We ran DFT-PBEsol on AlZr₂N (P6₃/mmc, no. 194) and found that its formation energy per atom is -1.20 eV atom⁻¹.
We ran DFT-r2SCAN on W3B2 (P4/mbm) and found that its formation energy per atom is -0.28 eV atom⁻¹.
When β-Sr₂SiO₄ is calculated with DFT-r2SCAN, the formation energy per atom is -3.30 eV atom⁻¹. As measured, it has a formation enthalpy of -3.448 eV/atom (monoclinic).
We ran r²SCAN+rVV10 on orpiment (As2S3) (P21/c) and found that its formation energy per atom is -0.17 eV atom⁻¹. As measured, it has a formation enthalpy of -92 kJ/mol (with the value derived for the crystal, at 298 K, by fluorine combustion calorimetry).
When MnTeS (P3m1) is calculated with r²SCAN+rVV10, the formation energy per atom is -0.58 eV atom⁻¹.
When Fe₁₀Re₂Dy (Immm, no. 71) is calculated with DFT-r2SCAN, the formation energy per atom is 0.01 eV atom⁻¹.
We ran DFT-HSE06 on spinel Ni₂GeO₄ and found that its formation energy per atom is -1.64 eV atom⁻¹.
We ran r²SCAN+U on SrFeTiP₃O₁₂ (R3c, no. 161) and found that its formation energy per atom is -2.75 eV atom⁻¹.
When CdAuAgLa₂ (Cmmm, no. 65) is calculated with DFT-r2SCAN, the formation energy per atom is -0.56 eV atom⁻¹.
When GdScSi (I4/mmm) is calculated with DFT-r2SCAN, the formation energy per atom is -0.73 eV atom⁻¹.
When Ru₄LaSb₁₂ (Im-3, no. 204) is calculated with DFT-r2SCAN, the formation energy per atom is -0.41 eV atom⁻¹.
When Y₂O₂S (I4/mmm, no. 139) is calculated with DFT-r2SCAN, the formation energy per atom is -3.37 eV atom⁻¹.
When Zn₂HgSe₃ (Cc, no. 9) is calculated with DFT-r2SCAN, the formation energy per atom is -0.64 eV atom⁻¹.
We ran DFT-r2SCAN on CrCoIr2 (Pmmn) and found that its formation energy per atom is -0.14 eV atom⁻¹.
We ran r²SCAN+rVV10 on Ge₄SiS₆ (Cc, no. 9) and found that its formation energy per atom is -0.30 eV atom⁻¹.
When FeTbO₃ (Pnma, no. 62) is calculated with r²SCAN+U, the formation energy per atom is -2.89 eV atom⁻¹. Measurements on it find a formation enthalpy of -1372 kJ/mol (298.15 K, solid-state electrochemical cells and DSC).